Calculated properties

## CoHf6P2 in P31m, Ta substituting for Hf (14-fold site), 1/18 substitution
DFT-LDA results
electronic density of states near the Fermi level (within about 0.4 eV): 0.721 states/eV per atom

## SrCo2GeP in I4mm, Pb substituting for Ge, 1 in 5
r²SCAN results
electronic density of states near the Fermi level (within about 0.4 eV): 0.541 states/eV per atom

## V3Pd4 in P6/mmm, neutral Pd vacancy (14-fold site), 28-atom cell
BEEF-vdW results
electronic density of states near the Fermi level (within about 0.4 eV): 1.016 states/eV per atom

## Ni3PtFe3 in I4mm
GGA-PBEsol results
electronic density of states near the Fermi level (within about 0.4 eV): 1.149 states/eV per atom
spin polarization near the Fermi level: -36.15 %
highest spin magnetic moment among all atomic sites: 2.697 Bohr magnetons

## MoTiW2Te8 in P3m1
BEEF-vdW results
electronic density of states near the Fermi level (within about 0.4 eV): 0.288 states/eV per atom

## Zr5HfC5 in P-1, neutral vacant C site (site 2 of 3), 33-atom simulation cell
r2SCAN+SOC results
electronic density of states near the Fermi level (within about 0.4 eV): 0.309 states/eV per atom

## Sn3TiS6Te2 in P3m1, neutral vacant S site (site 5 of 6), 36-atom simulation cell
SOGGA results
electronic density of states near the Fermi level (within about 0.4 eV): 0.299 states/eV per atom

## Mo3Sb7 in Im-3m, W substituting for Mo, 8.33% W substitution
GGA-PBEsol results
electronic density of states near the Fermi level (within about 0.4 eV): 0.839 states/eV per atom

## L10 PtFe
GGA-PBEsol results
electronic density of states near the Fermi level (within about 0.4 eV): 0.782 states/eV per atom
spin polarization near the Fermi level: -28.94 %
highest spin magnetic moment among all atomic sites: 2.925 Bohr magnetons
measured: ordered moment 2.8 μB (for Fe, by neutron diffraction, on a bulk sample)

## Au2Sc3Mg in P4/mmm, neutral Au-on-Sc antisite (14-fold site), 54-atom simulation cell
HSE12s results
electronic density of states near the Fermi level (within about 0.4 eV): 0.551 states/eV per atom

## Hf10MoGe5 in C2/m, close pair
r²SCAN results
electronic density of states near the Fermi level (within about 0.4 eV): 0.584 states/eV per atom

## Si5Ge2Sn3 in Imm2
GGA-PBEsol results
electronic density of states near the Fermi level (within about 0.4 eV): 0.070 states/eV per atom

## Al6CuPdBa2 in R-3m, neutral Al-on-Cu antisite, 40-atom simulation cell
GGA-PBEsol results
electronic density of states near the Fermi level (within about 0.4 eV): 0.331 states/eV per atom

## W4Ge3Si5 in Amm2
r²SCAN results
electronic density of states near the Fermi level (within about 0.4 eV): 0.142 states/eV per atom

## SnCu5As in P4/mmm, Pb substituting for As, 1/4 substitution
DFT-LDA results
electronic density of states near the Fermi level (within about 0.4 eV): 0.297 states/eV per atom

## Ni6Pd2CoFe3 in Pm, neutral Ni-on-Pd antisite (next to 2 Co, 4 Fe, 4 Ni and 2 Pd), 24-atom simulation cell
r²SCAN results
electronic density of states near the Fermi level (within about 0.4 eV): 0.565 states/eV per atom
spin polarization near the Fermi level: -49.99 %
net μ_spin per cell: 32.99 Bohr magnetons
highest spin magnetic moment among all atomic sites: 3.298 Bohr magnetons

## HfTi5AlC3 in R3m, Zr substituting for Hf, 1 in 4
r²SCAN results
electronic density of states near the Fermi level (within about 0.4 eV): 0.475 states/eV per atom

## BiInAu3Sb in Amm2
GAM results
electronic density of states near the Fermi level (within about 0.4 eV): 0.370 states/eV per atom

## SnPd7P2Te2 in I4/mmm, Sb substituting for Te, 1/4 substitution
HSEsol results
remark: doubtful: the average over energy may be far from the value at the Fermi level itself, and can even change the other way
electronic density of states near the Fermi level (within about 0.4 eV): 0.287 states/eV per atom

## Y4O in Pm-3m, Lu substituting for Y (12-fold site), 1/32 substitution
HSE results
electronic density of states near the Fermi level (within about 0.4 eV): 1.041 states/eV per atom

## Co5RuWNb in Pmm2, neutral vacant W site, 32-atom simulation cell
WC results
electronic density of states near the Fermi level (within about 0.4 eV): 1.264 states/eV per atom

## Al2Mo3C in P4132, Sn substituting for Al, 1/16 substitution
r²SCAN results
remark: doubtful: the cells may differ in a second way, such as a distortion that only some of them made, so their differences needn't come from the stated change
electronic density of states near the Fermi level (within about 0.4 eV): 0.613 states/eV per atom

## CoFe3V4 in P4/mmm, neutral vacant Co site, 32-atom simulation cell
r²SCAN results
remark: doubtful
electronic density of states near the Fermi level (within about 0.4 eV): 0.932 states/eV per atom
spin polarization near the Fermi level: 33.14 %
net μ_spin per cell: 16.12 Bohr magnetons
highest spin magnetic moment among all atomic sites: 2.385 Bohr magnetons

## CuBeS2 in P-4m2
LAK results
electronic density of states near the Fermi level (within about 0.4 eV): 0.489 states/eV per atom